Formula  Space group  Case  Method  V/N [Å³/atom]  measured
MnFe6Co5  Cmmm  -  r2SCAN meta-GGA  12  -
Nb2Fe3Co  P63/mmc  -  r2SCAN+rVV10  13  -
Cs₁₂Hg₁₂InSb₁₁Se₃₆  Cm, monoclinic  -  HSEsol  32  -
wurtz-stannite Li₂CdGeS₄  -  -  r2SCAN meta-GGA  21  volume = 21.10 Å³/atom (296 K, diffraction)
YAu₂  I4/mmm, tetragonal  -  r2SCAN meta-GGA  21  -
CrZr₃₁N₃₂  Pm3̄m, cubic  -  DFT (PBEsol)  12  -
Bi₅CoFe₄O₁₅  R3c, rhombohedral  -  r2SCAN meta-GGA  12  -
SnSi15S32  I-4  -  B3LYP  24  -
KV4O10  Cmcm  -  r2SCAN meta-GGA  13  volume = 13.26 Å³/atom (diffraction)
ordered ScCu₂Ga₀.₉₃₇₅Al₀.₀₆₂₅  Im3̄m, cubic  non-spin-polarized  r2SCAN meta-GGA  14  -
Sr7Mg16TiO24  Fmm2  -  r2SCAN meta-GGA  12  -
Sr2SnO4  Pbam  -  r2SCAN+rVV10  15  -